intermetallic CuAg2Sn (Fm-3m)
functional: SevenNet-l3i5 (machine-learned potential)
lowest optical phonon at the zone centre (negative if imaginary): 85.08 cm⁻¹

Zr2WVO8 (zirconium tungsten vanadium oxide) (Cmmm)
functional: LDA
density of states within about 0.4 eV of the Fermi level: 0.530 states/eV per atom
spin polarisation near the Fermi level: 45.66 %
largest spin moment on one atom: 2.131 μB

TiC (titanium carbide) (Fm-3m), on the lattice of HfC
functional: PBEsol
mean distance to the nearest neighbour: 2.309 Å
mean distance from the Ti site to its 6 nearest neighbours: 2.309 Å

Pb2ZrSnO6 (lead zirconium tin oxide) (P4mm)
functional: WC
theoretical band gap: 2.3 eV

Sb2 Se3 (Immm)
functional: PBEsol
volume: 25 Å³/atom
experiment: Sb2 Se3 (Pnma): volume 26.92 Å³/atom (diffraction)

GaAl2N3 (Cm), Cm order with 50% unlike pairs
functional: PBE0@PBE
theoretical smallest direct gap: 5.145 eV
experiment: GaAl2N3 (alloy, P63mc): band gap 4.87 eV (film, optical transmittance and reflectance)

wurtzite AlSb, +0.75% biaxial strain in the (0001) plane
functional: PBEsol
theoretical band gap: 0.8 eV
experiment: unstrained AlSb (F-43m): band gap 1.63 eV (300 K, bulk)

westerveldite (FeAs)
functional: LDA
largest spin moment on one atom: 0.915 μB
experiment: ordered moment 0.5 μB (MnP type, for Fe, double-helical spin order)

Li1 P1 S4 Zn1 (I-4), at 1 GPa
functional: r²SCAN
remark: without LO-TO splitting
top optical phonon: 555 cm-1

SnBr4 (tin bromide) (P2_1/c), at 2 GPa
functional: HSE06@PBE
theoretical band gap: 3.4 eV

beta-SiC
functional: RPBE
volume: 11 Å³/atom
experiment: volume 10.35 Å³/atom (diffraction)

TlSe-type TlInS2
functional: PET-OMAD-S (machine-learned potential)
energy of formation: -0.5 eV/atom

InGaAlSb3 (indium gallium aluminum antimonide) (P3m1), +1.5% biaxial strain in the (0001) plane, other dimensions held
functional: PBE
energy relative to the unstrained cell: 4.498 meV/atom
mean in-plane stress, positive in tension: 1.476 GPa

Bi2S3, sheet, -2% biaxial strain in its plane
functional: PBEsol+D3(BJ)
hole mass (harmonic mean over directions): 0.388 m_e
energy relative to the unstrained cell: 6.013 meV/atom
mean in-plane stress, positive in tension: -1.453 N/m

BaCdBiF (P4/nmm)
functional: r²SCAN
volume: 27 Å³/atom

Se2 Te1 (P4_32_12), +1% biaxial strain in the (110) plane
functional: HSE03
remark: doubtful: the step to a band edge, which was taken from another method's bands, may not hold here
theoretical smallest direct gap: 1.377 eV